compound & space group & system & functional & remark & result & experiment \\
\hline
Hf2Nb2VC5 & R3m & titanium-on-vanadium substitution (Ti_V), 1 of 4 replaced & r2SCAN+SOC & - & density of states N(E) averaged over approximately E_F ± 0.4 eV 0.317 states/eV per atom & - \\
Ba2Zr3O8 & C2/m & neutral oxygen vacancy (V_O) (site 1 of 3), 26-atom supercell & HSE06 & - & calculated largest E_g near the Fermi energy 3.435 eV; calculated energy gap between occupied and unoccupied states 1.587 eV & - \\
Nb3V(110) & Fm-3m & 4.5 Å thick & r2SCAN & - & average nearest-neighbour interatomic distance 2.585 Å; slab thickness between the outermost nuclei 2.217 Å; minimum nearest-neighbour distance 2.546 Å & - \\
SrY2Sn9 & P4/mmm & scandium-on-yttrium substitution (Sc_Y), 1 of 4 replaced & GAM & doubtful: it includes the strain energy of another functional's geometry & substitution energy E_sub 0.6 eV & - \\
ScAlCl6 & R3 & isolated sheet, 2-layer stack & rev-vdW-DF2 & - & cleavage energy E_cl 0.2 J m-2 & - \\
KAg2FeV2O8 & P-3 & neutral V-on-Ag antisite, 42-atom cell & r2SCAN & not the ground state & average nearest-neighbor outward relaxation at the defect site -0.388 Å; largest atomic shift in the host crystal 0.428 Å & - \\
ScMo3Fe8 & P3m1 & titanium-on-molybdenum substitution (Ti_Mo) (next to 12 Fe and 4 Mo), 1 of 9 replaced & r2SCAN & doubtful & density of states N(E) averaged over approximately E_F ± 0.4 eV 0.828 states/eV per atom; spin polarization near E_F 19.41 %; total spin magnetic moment of the cell 55.44 Bohr magnetons; largest atomic spin magnetic moment 2.727 Bohr magnetons & - \\
FrNa2Bi(010) & Pmmn & 7.6 Å thick & HSE06 & doubtful: this k-mesh is coarse for a metal & electron affinity χ 2.4 eV & - \\
CrTi2ZrN4(11-20) & R3m & 7.6 Å thick & HISS & doubtful: this k-mesh is coarse for a metal & vacuum work function 3.0 eV & - \\
CaHfZrIr2 & I-4m2 & - & LDA & - & density of states N(E) averaged over approximately E_F ± 0.4 eV 0.637 states/eV per atom; formation energy referenced to the I4/mmm phases of CaHf2Ir2 and CaZr2Ir2 2.079 meV atom⁻¹ & - \\
CaPd2Sn & P6_3/mmc & germanium-on-tin substitution (Ge_Sn), 1 of 8 replaced & PBEsol & - & substitution energy E_sub 0.3 eV & - \\
chalcopyrite lithium gallium selenide & - & - & HSE06 & - & formation energy per atom -1.1 eV/atom & - \\
CoAs2O6 & P-31m & - & SevenNet-l3i5 (machine-learned potential) & not the ground state & volume 10 Å³ per atom & - \\
UPdGa & P-62m & (10-10) surface, 11.7 Å film & LDA & doubtful: it includes the strain energy of another functional's geometry & surface energy 1.9 J m-2 & - \\
Ti2MnTe6 & P-3m1 & neutral Mn-on-Ti antisite, 36-atom cell, from the pure elements & LDA & doubtful: it includes the strain energy of another functional's geometry & formation energy 2.1 eV & - \\
Rb2ZnPo2 & Ibam & neutral rubidium vacancy (V_Rb), 30-atom supercell & r2SCAN+rVV10 & - & calculated largest E_g near the Fermi energy 1.783 eV; calculated energy gap between occupied and unoccupied states 0.000 eV & - \\
RuCo3Ge3Si & R3 & - & r2SCAN & - & density of states N(E) averaged over approximately E_F ± 0.4 eV 0.415 states/eV per atom; spin polarization near E_F -27.08 %; largest atomic spin magnetic moment 0.844 Bohr magnetons & - \\
L12 Cu3Zn(111) & - & 6.3 Å thick & LDA & doubtful: it includes the strain energy of another functional's geometry & surface energy 1.6 J m-2 & - \\
Mg5PdCu4 & P4/mmm & - & r2SCAN & - & density of states N(E) averaged over approximately E_F ± 0.2 eV 0.327 states/eV per atom & - \\
Sn5SSe4(100) & I4/mmm & 6.3 Å thick & HSE06 & - & calculated energy gap 0.0 eV & - \\
L12 Fe3Pt(311) & - & 4.4 Å thick & HSE06 & - & density of states N(E) averaged over approximately E_F ± 0.2 eV 0.308 states/eV per atom; spin polarization near E_F -20.86 %; largest atomic spin magnetic moment 3.355 Bohr magnetons & - \\
C15 TiCo2 & Fd-3m & germanium-on-cobalt substitution (Ge_Co), 1 of 16 replaced & PBEsol & - & substitution energy E_sub -0.8 eV & - \\
rhombohedral zinc germanate & - & - & optB88-vdW & doubtful: it includes the strain energy of another functional's geometry & formation energy per atom -1.8 eV/atom & - \\
α-PbO2-type tin dioxide & - & phosphorus-on-oxygen substitution (P_O), 1 of 16 replaced & MACE-MPA-0+D3(BJ) (machine-learned potential) & - & substitution energy E_sub 6.0 eV & - \\
SrCuGe(11-20) & P-6m2 & 12.5 Å thick & r2SCAN+D3(BJ)+SOC & doubtful: it includes the strain energy of another functional's geometry & surface energy 1.2 J m-2 & - \\
perovskite YGaO3 & Pnma & - & PBEsol & - & arithmetic mean of the Voigt and Reuss shear moduli 87.51 GPa; isotropic Young's modulus in the Voigt–Reuss–Hill (VRH) scheme 228.0 GPa; Poisson's ratio from the Hill-averaged bulk and shear moduli 0.303 & - \\
DyAl3 & Pm-3m & - & r2SCAN & - & density of states N(E) averaged over approximately E_F ± 0.2 eV 1.703 states/eV per atom; Fermi-surface average of v_F 1.721 10⁵ m/s; spin polarization near E_F -83.74 %; largest atomic spin magnetic moment 4.785 Bohr magnetons & - \\
CaCu2Al2(100) & I4/mmm & 4.1 Å thick & PBEsol & - & vacuum work function 3.7 eV & - \\
V6Cr5Al & Immm & Fe substituting for V (next to 2 Al, 6 Cr and 6 V), 16.7% Fe & vdW-DF-C09 & - & density of states N(E) averaged over approximately E_F ± 0.4 eV 0.849 states/eV per atom & - \\
Sc2IrCo & P4/mmm & neutral interstitial hydrogen atom (H_i), supercell size: 32 atoms, reference: pure elements & PBEsol & - & formation energy -0.7 eV & - \\
AlPSiS & P3m1 & isolated sheet, layer number N = 1 & rVV10 & doubtful & electron affinity χ 4.3 eV & - \\
Ag2CdP2S6 & C2/c & - & HSE06+D3 & - & calculated energy gap 3.0 eV & band gap = 2.49 eV (298 K, diffuse reflectance) \\